{"compound": "TiOCl", "space_group": "Pmmn", "method": "HSE06+D3, Reuss's bound, as under hydrostatic pressure", "bulk modulus B_0 [GPa]": 35, "observed": "bulk modulus = 31 GPa (orthorhombic layered oxyhalide, ambient-pressure phase, 300 K, synchrotron x-ray powder diffraction)"}
{"compound": "indium antimonide", "method": "r²SCANh", "bulk modulus B_0 [GPa]": 46, "observed": "bulk modulus = 48.1 GPa (single crystal, 0 K, ultrasonic pulses)"}
{"compound": "orthorhombic dinickel silicide", "method": "optB86b-vdW", "bulk modulus B_0 [GPa]": 200, "observed": "bulk modulus = 147 GPa (Pbnm, third-order Birch-Murnaghan fit to 75 GPa, X-ray diffraction)"}
{"compound": "gray arsenic", "method": "vdW-DF2, Reuss's bound, as under hydrostatic pressure", "remark": "it relaxed far from the starting structure", "bulk modulus B_0 [GPa]": 10, "observed": "bulk modulus = 41.2 GPa (single crystal, single-crystal X-ray diffraction in helium at room temperature)"}
{"compound": "antifluorite beryllium carbide", "method": "r²SCANh", "bulk modulus B_0 [GPa]": 210}
{"compound": "B1 silver bromide", "method": "MS2", "bulk modulus B_0 [GPa]": 45, "observed": "bulk modulus = 40.6 GPa (rock salt, single crystal, from stiffness constants)"}
{"compound": "layered perovskite Sr2RuO4", "space_group": "I4/mmm", "method": "r2SCAN meta-GGA", "bulk modulus B_0 [GPa]": 147}
{"compound": "CaPtO3", "space_group": "Cmcm, orthorhombic", "method": "r²SCANh", "bulk modulus B_0 [GPa]": 176}